Calculated properties

GW (G0W0@r2SCAN) predicts that NaLiAu2F8 (C2/m) has a calculated band gap of 6.63 eV.
DFT-LDA predicts that tetragonal Zn₃TiRh₄ (P4/mmm) has a calculated band gap of 0.00 eV.
M06-SX gives monoclinic NaSr₂LaSe₄ (P2/m) (-1.5% biaxial strain in the (001) plane, other dimensions held) a calculated band gap of 2.41 eV.
HSE06 hybrid DFT gives rhombohedral MgZnO₂ (R3̄m) a calculated band gap of 4.44 eV. When MgZnO2 (alloy, P63mc) is measured, the band gap is 4.5 eV (film).
r2SCANh gives trigonal ScCuSe₂ (P3̄m1) a calculated band gap of 1.04 eV.
HSEsol predicts that tetragonal MoRh₃Ga₂ (P4/mmm) has a calculated band gap of 0.00 eV.
vdW-DF-C09 predicts that cubic Hf₃ZrC (Pm3̄m) has a calculated band gap of 0.00 eV.
DD-RSH-CAM gives tetragonal InAl₃P₂As₂ (P4̄m2) (+2% uniaxial strain along [110]) a calculated band gap of 1.98 eV.
HSE06 hybrid DFT gives trigonal Sc₃In₂GaN₆ (P3m1) (+1.12% shear strain between [1-100] and [0001]) a calculated band gap of 2.29 eV.
DFT-LDA predicts that rhombohedral InGaZnO₄ (R3m) (+1.5% uniaxial strain along [1-100]) has a calculated band gap of 1.31 eV. Measurements on unstrained InGaZnO4 (phase not stated) find a band gap of 3.4 eV.
r2SCAN+SOC predicts that L12-ordered CrPt₃ (+0.75% biaxial strain in the (110) plane) has a calculated band gap of 0.00 eV.
DFT (PBEsol) predicts that tetragonal Ag₂Zn (I4/mmm) (+2.4% biaxial strain in the (100) plane, other dimensions held) has a calculated band gap of 0.00 eV.